DFT results

According to PBEsol0, CsK2TlCl4 in P2/m (+1.5% biaxial strain in the (010) plane, other dimensions held) has a calculated Eg (direct) of 5.688 eV and a median optical excitation energy of 10.75 eV.

At the HSE03 level, ScHI2 in R3m (+1.5% shear strain between [1-100] and [0001]) shows a calculated Eg (direct) of 3.127 eV and a hole conductivity effective mass (directional harmonic mean) of 0.895 m_e.

According to TASK, monoclinic Ag2 Al1 Ga1 O4 in P2/m, monoclinic (on the lattice of Ag2ScAlO4) has a calculated Eg (direct) of 2.053 eV.

At the HSE06 hybrid DFT level, CaPdSe2O6 in C2/c shows a calculated Eg (direct) of 3.579 eV and a hole conductivity effective mass (directional harmonic mean) of 1.615 m_e.

At the vdW-DF2 level, Ba2Sr4N3H3 in C2/m (+1% biaxial strain in the (010) plane) shows a calculated Eg (direct) of 1.927 eV.

According to r2SCANh, Pb3STeSe in C2/m (+1.2% biaxial strain in the (100) plane) has a calculated Eg (direct) of 1.110 eV, a ΔE vs. the undeformed cell of 1.703 meV/atom and an average in-plane stress (σxx + σyy)/2 (tensile > 0) of 0.749 GPa.

According to HSE06 hybrid DFT, ZnHg4S4Se in P1 (on the lattice of ZnCd4S4Se) has a calculated Eg (direct) of 0.757 eV.

At the DFT (PBEsol) level, MgCd2ZnTe4 in Pmm2 shows a calculated Eg (direct) of 1.121 eV.

According to HSE06+D3, monoclinic C2 N4 O4 S3 in C2/c, monoclinic has a calculated Eg (direct) of 2.812 eV.

At the WC level, lanthanum stannate pyrochlore (-3% uniaxial strain along [001]) shows a calculated Eg (direct) of 2.664 eV. In experiments on unstrained La2Sn2O7 (pyrochlore, Fd-3m), the band gap is 4.3 eV.

According to DFT-LDA, RbLiGeF6 in P312 has a calculated Eg (direct) of 6.096 eV.

At the mTASK level, chalcopyrite silver aluminum selenide in I-42d, tetragonal (-1% biaxial strain in the (001) plane) shows a calculated Eg (direct) of 3.048 eV. Measurements on unstrained AgAlSe2 (chalcopyrite, I-42d) find a band gap of 2.55 eV.

At the GLLB-SC level, cubic Al1 Nb1 O6 Pb2 in Fm-3m, cubic (-1.2% uniaxial strain along [110]) shows a calculated Eg (direct) of 4.455 eV.

At the DFT (PBEsol) level, rhombohedral O8 Sr3 Ta2 in R-3m, rhombohedral (-1% uniaxial strain along [1-100]) (remark: doubtful: the cells may differ in a second way, such as a distortion that only some of them made, so their differences needn't come from the stated change) shows a calculated Eg (direct) of 4.154 eV.

At the HSE06 hybrid DFT level, tetragonal Cd2 Hg2 Mg1 Se5 in I-4m2, tetragonal shows a calculated Eg (direct) of 0.970 eV.

According to RS-DDH, MgTe in P42/mnm has a calculated Eg (direct) of 3.575 eV and a median optical excitation energy of 6.178 eV. When MgTe (F-43m) is measured, the band gap is 3.5 eV (quoted in the Experimental column of Table 1).

At the DD-RSH-CAM level, Cs2PoI6 in Fm-3m shows a calculated Eg (direct) of 3.282 eV.

At the r2SCAN+D4 level, monoclinic C6H4Br2S in P21/c, monoclinic (at 1 GPa) shows a calculated Eg (direct) of 2.831 eV.

At the HSE06+D3 level, monoclinic C4H12Al2B12Cl12 in P21/c, monoclinic shows a calculated Eg (direct) of 4.510 eV.

According to r2SCAN+rVV10, rhombohedral Cd1 Pb3 Se4 in R-3m, rhombohedral has a calculated Eg (direct) of 0.735 eV.

At the HSE06 hybrid DFT level, rhombohedral Mg5 S1 Se1 Te3 in R3m, rhombohedral shows a calculated Eg (direct) of 2.548 eV.

At the LAK level, trigonal Al2 Ba1 O8 Sn2 in P-3, trigonal shows a calculated Eg (direct) of 3.420 eV.

At the HSE06+D3(BJ) level, orthorhombic C2 Hg1 N2 S2 in Cmce, orthorhombic shows a calculated Eg (direct) of 2.788 eV.

According to HSE06 hybrid DFT, rhombohedral Ag1 C1 N1 O1 in R3m, rhombohedral has a calculated Eg (direct) of 3.395 eV.